Calculated properties

rock-salt YN, +0.8% equibiaxial strain in (110); revM06; calculated minimum vertical band gap: 3.258 eV; strain energy: 2.142 meV per atom; mean biaxial stress (tension positive): 3.104 GPa; vs observed: unstrained YN (Fm-3m): smallest direct gap = 1.45 eV (powder, optical absorption edge)
beta-Nb2C in P-31m, +2.25% shear strain between [11-20] and [1-100]; DFT-PBEsol; calculated VBM–CBM gap: 0.00 eV; vs observed: unstrained NbC0.5 (alloy, orthorhombic): band gap = 0 eV (a metal, no gap)
Ga8Se5S3 in P3m1, +2% biaxial strain in the (0001) plane; PET-MAD-S 1.6+D3(BJ) (machine-learned potential); average volume per atom: 23.9 Å^3/atom
Te in Pm-3m; DFT-PBEsol; bulk modulus K: 58 GPa; vs observed: Te (trigonal, P3121): bulk modulus = 22 GPa
ordered VReSe2.5Te1.5 in P3m1; rev-vdW-DF2; average volume per atom: 21.8 Å^3/atom
TaNbSbO7F in Amm2; DFT-r2SCAN; heat of formation: -2.64 eV atom⁻¹
MnCdS2 in P-4m2, on the lattice of MnCoS2; PBEsol+DMFT; highest long-lived on-site d-electron moment in the paramagnetic (PM) phase: 4.491 Bohr magnetons; highest instantaneous on-site magnetic moment of the d electrons: 4.548 Bohr magnetons
TiAu2 in I4/mmm, -1.5% biaxial strain in the (110) plane; DFT-PBEsol; perpendicular strain ε⊥ along the (110) normal: 0.914 %
SrAu2Se2 in C2/c; DFT-r2SCAN (remark: doubtful: it includes the strain energy of another functional's geometry); heat of formation: -0.85 eV atom⁻¹
MgCo2BiO6 in R3, -2% equibiaxial strain in (0001); DFT-r2SCAN; perpendicular strain ε⊥ along the (0001) normal: 2.300 %
Ga4B3N6Sb in R3m; DFT-r2SCAN; ρ: 5.710 g/cm³; mean nearest-neighbour distance: 1.753 angstrom; a-axis lattice constant: 3.104 angstrom; c-axis lattice parameter: 54.08 angstrom; mean Sb-site bond distance (CN = 3): 2.158 angstrom
V3S3Se2Te in P3m1; rev-vdW-DF2; density of states within about 0.2 eV of the Fermi energy: 0.598 states/eV per atom; DOS spin polarization near EF: -32.03 %; maximum atom-resolved spin moment: 0.830 Bohr magnetons
Si2H6O2S in Cmcm; HSE06+D3; calculated VBM–CBM gap: 4.67 eV
ZrNi8 in I4/mmm, constrained to the ZrIr8 lattice; DFT-PBEsol; density of states within about 0.2 eV of the Fermi energy: 1.666 states/eV per atom; DOS spin polarization near EF: -68.09 %; maximum atom-resolved spin moment: 0.465 Bohr magnetons
FePdSe4 in R-3; PET-OMat-S (machine-learned potential); transverse sound velocity vt of the polycrystalline aggregate: 2.529 km/s; θD from elastic constants: 319.1 K
In3GaN3Sb in Amm2; DFT-PBEsol; density of states within about 0.2 eV of the Fermi energy: 0.124 states/eV per atom; isotropic shear modulus μ (Hill approximation): 29.63 GPa; VRH Young's modulus: 79.90 GPa; Poisson's ratio νH in the Hill approximation: 0.348; longitudinal wave speed cL in a polycrystal: 4.421 km/s; transverse sound velocity vt of the polycrystalline aggregate: 2.133 km/s
epsilon-Fe3Ge, +−+− spin arrangement; DFT-PBEsol; mean nearest-neighbour distance: 2.481 angstrom
Sr2AuCuP2 in P-6m2, on the lattice of Sr2NiCuP2; DFT-r2SCAN; mean nearest-neighbour distance: 2.582 angstrom; mean Au-site bond distance (CN = 3): 2.304 angstrom
CrOCl, nanosheet, +1% in-plane uniaxial strain perpendicular to the shortest lattice vector; LDA (VWN)+U; maximum atom-resolved spin moment: 2.699 Bohr magnetons
ordered In0.5Al0.5As in P3m1, (11-20) in-plane biaxial strain of -3%, no out-of-plane cell relaxation; DFT-r2SCAN (remark: without LO-TO splitting); top zone-centre optical mode: 378 cm^-1
NiAgSn2 in P21/m, -4.5% uniaxial strain along [010]; DFT-HSE06; calculated VBM–CBM gap: 0.00 eV
EuLi4P3 in P4/mmm; PBEsol+SOC; net magnetic moment μ: 0.81 μ_B/atom
COTe in R3m; HSE06+D3; calculated minimum vertical band gap: 4.150 eV; hole eff. mass (directional harmonic avg.): 1.735 m₀; isotropic shear modulus μ (Hill approximation): 2.62 GPa; VRH Young's modulus: 6.44 GPa; single-crystal elastic constant C11: 5.85 GPa; single-crystal elastic constant C12: 1.83 GPa
4H-SiC, applied [1-100]–[0001] shear of +1.2%; DFT-HSE06 (remark: doubtful); me*: 0.34 m₀; vs observed: unstrained SiC (4H, P63mc): electron mass = 0.36 m_e (conductivity)